HSE06@PBE run on Li2TaNbS6 (R3) finished: theoretical smallest direct gap = 1.419 eV
PBE+D3(BJ) run on W₄SeS₇ (R3m), (0001) plane strained biaxially by +0.5% (remark: doubtful: the k-points may have missed a band edge, or a crossing of bands) finished: theoretical smallest direct gap = 1.663 eV
GW (G0W0@PBE) run on NaBiO₂ (P4mm) finished: theoretical smallest direct gap = 2.287 eV
GGA-PBEsol run on ferruccite (NaBF4) (Cmcm), +1% biaxial strain in the (100) plane finished: theoretical smallest direct gap = 8.179 eV
WC run on MgZnIn₄O₈ (F4̄3m) finished: theoretical smallest direct gap = 1.520 eV
r²SCAN run on TiSi₃C₄ (P3m1) finished: theoretical smallest direct gap = 1.373 eV
PBE0 run on Cu₆SnMoS₈ (Pm), (001) plane strained biaxially by +1% finished: theoretical smallest direct gap = 1.742 eV
PBE+D3(BJ) run on PbSnO3 (Cmcm) finished: theoretical smallest direct gap = 2.048 eV; vs expt.: PbSnO3 (Fd-3m): band gap = 2.8 eV (powder, UV-vis diffuse reflectance)
GGA-PBEsol run on SnMgO₂, 2D slab, biaxial in-plane strain ε = +2% finished: theoretical smallest direct gap = 2.353 eV
GGA-PBE run on antifluorite dirubidium selenide, under biaxial strain of +2.4% in the (110) plane, other dimensions fixed finished: theoretical smallest direct gap = 1.917 eV
LDA run on BiIn3Se2Te4, sheet finished: theoretical smallest direct gap = 0.609 eV
GLLB-SC run on Cd₃Zn₃TeS₂Se₃ (P31m) finished: theoretical smallest direct gap = 1.744 eV
LDA run on Sr₂ZrTiO₆ (Pmm2) finished: theoretical smallest direct gap = 2.790 eV
PBE0 run on PZT 60/40 (Cm), uniaxially strained by +2% along [100] finished: theoretical smallest direct gap = 4.618 eV
HSE06@PBE run on NaAgClBr (R3m) finished: theoretical smallest direct gap = 3.717 eV
PW91 run on Ba3SrNb2O9 (P63/mmc), +1.5% uniaxial strain along [1-100] finished: theoretical smallest direct gap = 3.372 eV